Within revPBE, AgAl4 [P-6m2] is found to have an electronic density of states near the Fermi level (within about 0.4 eV) of 0.365 states/eV per atom.
The point defect Ti_W (site 2 of 2) in NbW2Mo2C5 [P3m1] (1-in-8 replacement) was studied in r²SCAN+rVV10, where its electronic density of states near the Fermi level (within about 0.4 eV) equals 0.365 states/eV per atom.
Within optB88-vdW, Zr3TaSe8 [P2/m] is found to have an electronic density of states near the Fermi level (within about 0.4 eV) of 0.292 states/eV per atom.
The point defect V_Y× in Y3TlP4 [Pm-3m] (supercell size: 32 atoms) was studied in DFT-LDA, where its electronic density of states near the Fermi level (within about 0.4 eV) equals 0.267 states/eV per atom.
Within PBE+D3(BJ), the point defect As_S (4-fold site) in covellite copper(II) sulfide [P63/mmc] (x_As = 16.7%) is found to have an electronic density of states near the Fermi level (within about 0.4 eV) of 0.335 states/eV per atom.
Within r2SCAN meta-GGA, C49 hafnium disilicide [Cmcm] is found to have an electronic density of states near the Fermi level (within about 0.4 eV) of 0.222 states/eV per atom.
Within DFT (PBE), Nb substituting for Ti (next to 6 Se) in TiSeTe [P-6m2] (25% Nb) is found to have an electronic density of states near the Fermi level (within about 0.4 eV) of 0.722 states/eV per atom.
TiSiGe [C2/m] was studied in DFT (PBEsol), where its electronic density of states near the Fermi level (within about 0.4 eV) equals 0.331 states/eV per atom.
Within r2SCAN meta-GGA, Sn3SiGe2 [Imm2] is found to have an electronic density of states near the Fermi level (within about 0.4 eV) of 0.082 states/eV per atom.
Within DFT (PBE), MoGeSi [I4mm] is found to have an electronic density of states near the Fermi level (within about 0.4 eV) of 0.191 states/eV per atom.
rhombohedral nickel(II) sulfide was studied in DFT (PBE), where its electronic density of states near the Fermi level (within about 0.4 eV) equals 0.505 states/eV per atom.
Within r²SCAN+SOC, Ti substituting for Hf in HfZrCN [R3m] (1 in 7) is found to have an electronic density of states near the Fermi level (within about 0.4 eV) of 0.240 states/eV per atom.
Ti2CN [Pmmn] was studied in r2SCAN meta-GGA, where its electronic density of states near the Fermi level (within about 0.4 eV) equals 0.287 states/eV per atom.
A 2D sheet of Y4C4IBr3 was studied in DFT (PBEsol) (remark: doubtful), where its electronic density of states near the Fermi level (within about 0.4 eV) equals 0.238 states/eV per atom.
Within DFT (PBE), platinum ditelluride [C2/m] is found to have an electronic density of states near the Fermi level (within about 0.4 eV) of 0.387 states/eV per atom, a direction-averaged ωp of 4.090 eV and a mean ρ0 × λ over crystal directions of 19.20 10⁻¹⁶ Ω m². Measurements on PtTe2 (P-3m1) find a plasma energy of 3.43 eV (in the basal plane, at 10 K, from infrared reflectivity, on a single crystal).
Within LDA (VWN), the point defect P_Se (site 4 of 6) in NbWSe3Te [Pm] (x_P = 16.7%) is found to have an electronic density of states near the Fermi level (within about 0.4 eV) of 0.419 states/eV per atom.
Within DFT (PBEsol), the point defect V_Zr× (next to 6 Pt, 5 Si and 4 Zr) in Zr3TiPt4Si4 [Pm] (supercell size: 24 atoms) is found to have an electronic density of states near the Fermi level (within about 0.4 eV) of 0.510 states/eV per atom.
Within DFT (PBEsol), Sn4Ge2PbSi [Pm] is found to have an electronic density of states near the Fermi level (within about 0.4 eV) of 0.228 states/eV per atom and an E_mix (ref. Sn2GeSi and Sn2GePb, both P3m1) of -5.813 meV atom⁻¹.
Ga substituting for Al in V3Al [Pm-3n] (1 in 8) was studied in r²SCAN+rVV10, where its electronic density of states near the Fermi level (within about 0.4 eV) equals 1.182 states/eV per atom, its spin polarisation of the electronic states near the Fermi level equals -21.02 %, its total magnetization of the cell equals 14.3 Bohr magnetons and its largest on-site spin moment equals 0.530 Bohr magnetons.
Se substituting for P (site 2 of 2) in Ti2P [P31m] (1 in 9) was studied in DFT (PBE) (remark: doubtful), where its electronic density of states near the Fermi level (within about 0.4 eV) equals 0.798 states/eV per atom.
Within DFT (PBEsol), N substituting for O (next to 1 Hf and 2 W) in HfW2TiO8 [Cmmm] (1 in 16) (remark: doubtful: the average over energy may be far from the value at the Fermi level itself, and can even change the other way) is found to have an electronic density of states near the Fermi level (within about 0.4 eV) of 0.396 states/eV per atom.
The point defect V_Zr× in ordered Hf0.5Zr0.5As2 [Pmn21] (supercell size: 24 atoms) was studied in DFT (PBEsol), where its electronic density of states near the Fermi level (within about 0.4 eV) equals 0.319 states/eV per atom.
Within r2SCAN meta-GGA, the point defect In_Sn (site 2 of 2) in Sn2SiGe3 [P3m1] (x_In = 12.5%) is found to have an electronic density of states near the Fermi level (within about 0.4 eV) of 0.116 states/eV per atom.
Within DFT-LDA, the point defect H_i× in Fe2Co3Ni3 [P-4m2] (supercell size: 32 atoms) (remark: doubtful) is found to have an electronic density of states near the Fermi level (within about 0.4 eV) of 0.968 states/eV per atom.
Within vdW-DF-cx, the point defect Hf_Nb (3-fold site) in Nb4C3Si MAX phase (x_Hf = 12.5%) (remark: doubtful) is found to have an electronic density of states near the Fermi level (within about 0.4 eV) of 0.366 states/eV per atom.
Ti2Sn3Se10 [C2/m] was studied in r²SCAN+D3(BJ), where its electronic density of states near the Fermi level (within about 0.4 eV) equals 0.212 states/eV per atom.
The point defect V_Al× (next to 10 Al and 2 Ni) in Ni2Al5 [C2/m] (supercell size: 28 atoms) was studied in DFT (PBEsol), where its electronic density of states near the Fermi level (within about 0.4 eV) equals 0.366 states/eV per atom.
Within LAK, the point defect Zn_Co in CoCuSn2 [P-3m1] (x_Zn = 25%) is found to have an electronic density of states near the Fermi level (within about 0.4 eV) of 0.494 states/eV per atom.
The point defect Ti_Hf in HfNbN2 [P3m1] (1-in-9 replacement) was studied in DFT (PBEsol), where its electronic density of states near the Fermi level (within about 0.4 eV) equals 0.358 states/eV per atom.
Sc2Ta2GaAs [F222] was studied in DFT (PBE), where its electronic density of states near the Fermi level (within about 0.4 eV) equals 0.469 states/eV per atom.
Within DFT (PBE), the point defect P_C in rocksalt hafnium carbide [Fm-3m] (1-in-16 replacement) is found to have an electronic density of states near the Fermi level (within about 0.4 eV) of 0.152 states/eV per atom.
The point defect Co_Ni× in Fe3Co2Ni [P4/mmm] (supercell size: 24 atoms) was studied in WC, where its electronic density of states near the Fermi level (within about 0.4 eV) equals 0.993 states/eV per atom, its spin polarisation of the electronic states near the Fermi level equals -67.19 %, its total magnetization of the cell equals 50.09 Bohr magnetons and its largest on-site spin moment equals 2.735 Bohr magnetons.